Computed values

In experiments on LaCrO3 (Pnma), the band gap is 3.21 eV (powder) and the optical gap is 3.4 eV (orthorhombic, optical measurement). LaCrO3 (#62) was studied in HSE, where its calculated minimum direct band gap equals 4.44 eV and its calculated fundamental gap including spin–orbit effects equals 4.39 eV.
Ca5Ga2As6 (Pbam) was studied in HSE, where its calculated minimum direct band gap equals 0.71 eV and its calculated fundamental gap including spin–orbit effects equals 0.69 eV.
AgCdGaTe3 (#20) was studied in HSE, where its calculated minimum direct band gap equals 1.29 eV.
Within HSE, BaCdSbF (#129) is found to have a calculated minimum direct band gap of 0.89 eV.
Within r²SCANh, stillwellite-type PbBPO5 is found to have a calculated minimum direct band gap of 6.04 eV, a calculated fundamental gap including spin–orbit effects of 5.30 eV, a ρ of 5.76 g/cm^3 and a decomposition energy (negative if stable) of -6 meV/atom.
Within HSE, Rb2TcCl6 (#225) is found to have a calculated minimum direct band gap of 3.31 eV.
Within HSE, Mg3ZnO4 (Pm-3m) is found to have a calculated minimum direct band gap of 5.37 eV.
Sr14Nb6O29 (#1) was studied in HSE, where its calculated minimum direct band gap equals 5.14 eV, its calculated fundamental gap including spin–orbit effects equals 5.07 eV, its ρ equals 4.88 g/cm^3 and its decomposition energy (negative if stable) equals 41 meV/atom.
Measurements on GeS (Pnma) find a smallest direct gap of 1.6 eV (single crystal, room-temperature absorption). Within HSE, orthorhombic GeS (#62) is found to have a calculated minimum direct band gap of 1.76 eV.
Within HSE, Na2CuP (#63) is found to have a calculated minimum direct band gap of 1.47 eV, a ρ of 2.95 g/cm^3 and a decomposition energy (negative if stable) of -40 meV/atom.
Within HSE, Ba4Sb2O (#107) is found to have a calculated minimum direct band gap of 1.17 eV.
When Sb2Te3 (R-3m) is measured, the band gap is 0.3 eV (tetradymite, 298 K) and the density is 6.44 g/cm³ (298 K). Within HSE06+D3, Sb2Te3 (#166) is found to have a calculated minimum direct band gap of 0.20 eV, a calculated fundamental gap including spin–orbit effects of 0.16 eV, a ρ of 6.84 g/cm^3 and a decomposition energy (negative if stable) of -34 meV/atom.